DFT results

NaBiS₂ (No. 166) | HSE12s | theoretical band gap 2.1 eV [observed: NaBiS2 (alloy, Fm-3m): band gap = 1.4 eV (nanostructure, optical absorption)]
PbGe₂Si₅ (No. 25) | HSE06 | theoretical band gap 0.4 eV
TiAg₅ (No. 123), in the unit cell of HfAg₅ | WC | theoretical band gap 0.0 eV
Cd₃Mg₅S₆Se₂ (No. 156) | PBEsol | theoretical band gap 1.2 eV
Pt₇Ga (No. 225), in the unit cell of Rh₇Ga | HSE06 | theoretical band gap 0.0 eV
MgPtAgIn (No. 216) | HSE06 | theoretical band gap 0.0 eV
V₂In (No. 139), uniaxial [001] strain of +3%, laterally clamped | HISS | theoretical band gap 0.0 eV
Zr₂Sn₂PtS₁₀ (No. 164), at p = 1.5 GPa | vdW-DF-cx | theoretical band gap 0.2 eV
NiSiO3 (R-3), -2.25% uniaxial strain along [0001] | PBEsol+U+SOC | theoretical band gap 3.5 eV
Mg2Si2PSb3 (C2) | HSE06 | theoretical band gap 1.4 eV
ScPt2Zn (P4/mmm) | PBEsol | theoretical band gap 0.0 eV
Rb₂InSbTe₄ (No. 10), in the unit cell of Rb₂YSbTe₄ | HSE06 | theoretical band gap 0.8 eV
KMgAsCl₆ (No. 149) | HSE06 | theoretical band gap 4.5 eV
BaAg₂SnS₂Te₂ (No. 5) | HISS+SOC | theoretical band gap 1.8 eV
In3Ga2AsSb4 (R3m), -0.75% uniaxial strain along [0001] | r2SCAN | theoretical band gap 0.0 eV
Ta4Mn (I4/m) | vdW-DF-cx | theoretical band gap 0.0 eV
GaBNP (No. 26), in the unit cell of AlBNP | HSE06 | theoretical band gap 1.0 eV
CaRuSi₂ (No. 123) | HSE06 | theoretical band gap 0.0 eV
NbPSe (Immm) | PBEsol+DMFT | theoretical band gap 0.0 eV
SrSnO3 (Cmcm), -0.8% uniaxial strain along [100] | HISS | theoretical band gap 5.2 eV [observed: unstrained SrSnO3 (Pnma): band gap = 3.93 eV]
InAlPAs (No. 160) | N12-SX | theoretical band gap 2.2 eV
Y₃Au₂Ag (No. 123) | HSE06 | theoretical band gap 0.0 eV
BaInZnGa₂ (No. 22) | HSE06 | theoretical band gap 0.0 eV
Zn₄RhNi (No. 139) | HSE06 | theoretical band gap 0.0 eV
Ag₂HgGeS₄ (No. 121) | GW (G0W0@r²SCAN) | theoretical band gap 1.1 eV
rock-salt CdS (Fm-3m), -0.5% uniaxial strain along [110] | HSE06 | theoretical band gap 1.2 eV [observed: unstrained CdS (phase not stated): band gap = 2.42 eV (direct, bulk)]
MgZrZn (No. 129), biaxially strained by +2.4% in the (001) plane | LDA | theoretical band gap 0.0 eV
NbS₂Cl₂ (No. 12), in the unit cell of NbSe₂Cl₂ | SG4 | theoretical band gap 1.4 eV [observed: unstrained NbS2Cl2 (C2/m): band gap = 1.89 eV (single crystal, 298 K, indirect, optical absorption)]
Hg₂SnGeP₄ (No. 82) | B1WC | theoretical band gap 0.8 eV
ZnTa₃B₈ (No. 191), in the unit cell of MgTa₃B₈ | HSE06 | theoretical band gap 0.0 eV
HfTa₂S₄Se₂ (No. 164) | LDA | theoretical band gap 0.0 eV
CaTlInBr₂Cl₂ (No. 8) | GW (G0W0@HSE06) | theoretical band gap 4.6 eV